Calculated properties

1. Cd3Te4Zn (No. 6), neutral Cd antisite on the Zn site (Cd_Zn), 32-atom cell, chemical potentials of the pure elements: r2SCAN+D3(BJ) (remark: doubtful: it includes the strain energy of another functional's geometry) formation energy -0.14 eV
2. (1 1 0)-oriented Al5Rh4Ta surface (No. 123), 4.2 Å thick: SG4 work function 4.52 eV
3. (11-20)-oriented AsBaHMg surface (No. 156), 9.0 Å thick: HISS electron affinity 2.09 eV
4. Pd2PtSe2Te4 (No. 8), Cl substitutional on Se (Cl_Se) (next to 3 Pd), 1 out of 6: HSEsol (remark: doubtful: the average over energy may be far from the value at the Fermi level itself, and can even change the other way) density of states within about 0.4 eV of the Fermi level 0.273 states/eV per atom
5. AuGa2La (No. 166), In substitutional on Ga (In_Ga), 1 out of 16: optB86b-vdW (remark: doubtful: it includes the strain energy of another functional's geometry) substitution energy 0.46 eV
6. (1 1 0)-oriented As4Ba3In2 surface (No. 12), 12.5 Å thick: r2SCAN ionization potential 3.73 eV
7. AsPVW (No. 31): rMS-RPBEl (remark: doubtful: it includes the strain energy of another functional's geometry) formation energy -0.43 eV/atom
8. Y2Ni6B, (111) film, about 9 Å thick (on the ordered crystal's own axes), with Er for the outermost Y: PBEsol density of states within about 0.2 eV of the Fermi level 1.109 states/eV per atom, spin polarisation near the Fermi level -67.47 %, largest spin moment on one atom 2.582 μB
9. cubic double perovskite CrNbO6Sr2: HSE06 (remark: not the ground state) Poisson's ratio (Hill average) 0.243, longitudinal speed of sound in a polycrystal 7.668 km/s, transverse speed of sound in a polycrystal 4.465 km/s, elastic Debye temperature 640.6 K
10. (1 1 0)-oriented Mg5PtRh4 surface (No. 123), 8.7 Å thick: OFR2 density of states within about 0.2 eV of the Fermi level 0.683 states/eV per atom
11. aluminum arsenate (AlAsO4) (No. 4): r2SCAN+D4 volume 15.8 Å³/atom [measured: AlAsO4 (P3121): volume 13.68 Å³/atom (diffraction)]
12. (1 0 0)-oriented B19 NbPt surface, 6.9 Å thick: HSE06 work function 4.75 eV